Within r²SCAN+U, K4HgPu3O12 in P-1, triclinic is found to have a maximum spin moment within an atomic sphere of 2.13 μ_B. Within r²SCAN+rVV10, Ni3FeSe8 in C2/m is found to have a maximum spin moment within an atomic sphere of 1.78 μ_B. Within DFT (r2SCAN), AgRuO3 in Pmmm, orthorhombic is found to have a maximum spin moment within an atomic sphere of 0.76 μ_B. LiMnTiO4 in C2/c, monoclinic was studied in r²SCAN+U, where its maximum spin moment within an atomic sphere equals 3.31 μ_B, its average spin splitting in the highest 1 eV of occupied states equals 0.117 eV, its mean spin-splitting energy over the first 1 eV of the unoccupied bands equals 0.11 eV and its energy by which the best altermagnetic configuration is favored over the best non-altermagnetic one equals -1.4 meV per magnetic atom. Within DFT (r2SCAN), CaRuF6 in P312, trigonal is found to have a maximum spin moment within an atomic sphere of 1.19 μ_B. Within DFT (r2SCAN), Ni9Ga2As in P4/mmm, tetragonal is found to have a maximum spin moment within an atomic sphere of 0.37 μ_B. Within DFT (r2SCAN), Ti2Co in Fd-3m, cubic is found to have a maximum spin moment within an atomic sphere of 0.83 μ_B. YbMnSb2 in P4/nmm, tetragonal was studied in DFT (r2SCAN), where its maximum spin moment within an atomic sphere equals 4.05 μ_B. Experimentally, YbMnSb2 (orthorhombic Pnma) has an ordered moment of 3.17 μB (single crystal, for Mn, single-crystal neutron diffraction). Mn2Ta9S6 in P-62m, hexagonal was studied in DFT (r2SCAN), where its maximum spin moment within an atomic sphere equals 0.94 μ_B and its energy by which the best altermagnetic configuration is favored over the best non-altermagnetic one equals -11 meV per magnetic atom. Within DFT (r2SCAN), CaCoC2 in Amm2, orthorhombic is found to have a maximum spin moment within an atomic sphere of 1.07 μ_B. SrNi2(PO4)2 in P-1, triclinic was studied in r²SCAN+U, where its maximum spin moment within an atomic sphere equals 1.71 μ_B. Within r²SCAN+U, Mn2SnV3(PO4)6 in P1, triclinic is found to have a maximum spin moment within an atomic sphere of 4.34 μ_B. Ti2NiPt in P4/mmm, tetragonal was studied in DFT (r2SCAN), where its maximum spin moment within an atomic sphere equals 0.53 μ_B. FeSc2VO6 in P1, triclinic was studied in r²SCAN+U, where its maximum spin moment within an atomic sphere equals 3.37 μ_B. LaFeRhGe2 in I-4m2, tetragonal was studied in DFT (r2SCAN), where its maximum spin moment within an atomic sphere equals 2.90 μ_B. Within r²SCAN+rVV10, MnCrTe4 in P2/m, monoclinic is found to have a maximum spin moment within an atomic sphere of 3.58 μ_B. Within r²SCAN+rVV10, Zn2MnTe3 in P3m1, trigonal is found to have a maximum spin moment within an atomic sphere of 4.31 μ_B. NbV2As3 in Pmc21, orthorhombic was studied in DFT (r2SCAN), where its maximum spin moment within an atomic sphere equals 1.49 μ_B, its average spin splitting in the highest 1 eV of occupied states equals 0.023 eV, its mean spin-splitting energy over the first 1 eV of the unoccupied bands equals 0.037 eV, its maximum current spin polarization equals 9 % and its energy by which the best altermagnetic configuration is favored over the best non-altermagnetic one equals 10 meV per magnetic atom. MnPSe3 in R-3, rhombohedral was studied in r²SCAN+rVV10, where its maximum spin moment within an atomic sphere equals 4.38 μ_B. As measured, it has an ordered moment of 4.67 μB (for Mn, give or take 0.15, at 15 K, by neutron total scattering, on a powder). Within DFT (r2SCAN), Ca4CoNi2C5 in C2/m, monoclinic is found to have a maximum spin moment within an atomic sphere of 1.46 μ_B. Ag(AsF6)F in Pnma was studied in DFT (r2SCAN), where its maximum spin moment within an atomic sphere equals 0.47 μ_B and its energy by which the best altermagnetic configuration is favored over the best non-altermagnetic one equals -1.0 meV per magnetic atom. Na2PbMnBr6 in R3 was studied in r²SCAN+U+rVV10, where its maximum spin moment within an atomic sphere equals 4.56 μ_B. Sc6As2S in C2/m, monoclinic was studied in DFT (r2SCAN), where its maximum spin moment within an atomic sphere equals 0.25 μ_B. Sc5CoNi4 in P4/mmm, tetragonal was studied in DFT (r2SCAN), where its maximum spin moment within an atomic sphere equals 1.28 μ_B. Within DFT (r2SCAN), Fe2NiIr3 in Cmmm is found to have a maximum spin moment within an atomic sphere of 3.26 μ_B. Within r²SCAN+U+rVV10, CsRb2MnBr5 in I4/mcm, tetragonal is found to have a maximum spin moment within an atomic sphere of 4.40 μ_B. Within DFT (r2SCAN), RhV2Se4 in C2/m, monoclinic is found to have a maximum spin moment within an atomic sphere of 1.82 μ_B. FeGa2SeS3 in P1, triclinic was studied in DFT (r2SCAN), where its maximum spin moment within an atomic sphere equals 3.29 μ_B. Within DFT (r2SCAN), VPd4Au in Pmmm, orthorhombic is found to have a maximum spin moment within an atomic sphere of 1.53 μ_B. KFeCr2O8 in C2/m, monoclinic was studied in r²SCAN+U, where its maximum spin moment within an atomic sphere equals 3.99 μ_B. Within DFT (r2SCAN), MoCo2Rh in Amm2, orthorhombic is found to have a maximum spin moment within an atomic sphere of 1.59 μ_B. Fe4S5 in P4/n, tetragonal was studied in r²SCAN+rVV10, where its maximum spin moment within an atomic sphere equals 3.07 μ_B and its energy by which the best altermagnetic configuration is favored over the best non-altermagnetic one equals -55 meV per magnetic atom.